First-principles data

crystal & space group & case & lab value & theory & remark & result \\
\hline
RaCoO$_6$At & No. 149 & neutral astatine interstitial ($\mathrm{At_{i}}$), relative to the pure elements, supercell of 27 atoms & - & PBEsol & - & defect formation energy 3.00 eV \\
CsRbSrSe2O8 & R3m & - & - & r2SCAN & - & volume 17.2 Å³ per atom \\
RuAl2 & I4/mmm & As substituting for Al, 1 in 18 & undoped RuAl2 (Fddd): band gap = 0.3 eV (polycrystal, 95% dense, Arrhenius fit of resistivity above 500 K) & HSE06 & doubtful: a hybrid seldom loses a moment, so this one has probably kept a false state from its start & calculated widest gap near the Fermi level 0.404 eV; calculated gap between filled and empty levels 0.000 eV; net spin moment of the cell 0.000 μB; largest spin moment on one atom 0.000 μB \\
MgPdAu$_6$ & No. 69 & (110) surface, 9.3 Å thick & - & HSE06 & doubtful: it includes the strain energy of another functional's geometry & surface energy 0.93 J/m² \\
BaPt4Al6 & P-6m2 & neutral Al vacancy (12-fold site), 33-atom cell, from the pure elements & - & r²SCAN+rVV10+SOC & doubtful: it includes the strain energy of another functional's geometry & defect formation energy 2.23 eV \\
L12 AgCu$_3$ & No. 221 & (111) surface, 8.6 Å thick & - & r2SCAN & - & work function 4.71 eV \\
α-RuP$_4$ & - & (010) surface, 9.3 Å thick & - & PBEsol & - & ionization potential 5.18 eV \\
Hf$_2$ZrTi$_3$In$_2$ & No. 69 & - & - & PET-OMat-S (machine-learned potential) & - & bulk modulus 93 GPa \\